Calculated properties

Q: What does PBE give for the (110) surface plane of HfTiGe2Si2 (F222) (thickness t = 4.4 Å)?
A: The work function is 4.50 eV.

Task: estimate the PBE result for pyrite-type PtP2 (Pa-3).
Answer: E_f -0.72 eV atom⁻¹

Task: estimate the MACE-MPA-0 (machine-learned potential) result for TiGeO4 (Immm).
Answer: E_f -2.39 eV atom⁻¹

Task: estimate the r2SCAN result for KNi2Se2 (I4/mmm).
Answer: a 3.911 angstrom and unit-cell parameter c 13.03 angstrom
Experiment gives it a = 3.893, c = 13.316 Å (ThCr2Si2-type tetragonal, 15 K, neutron powder diffraction).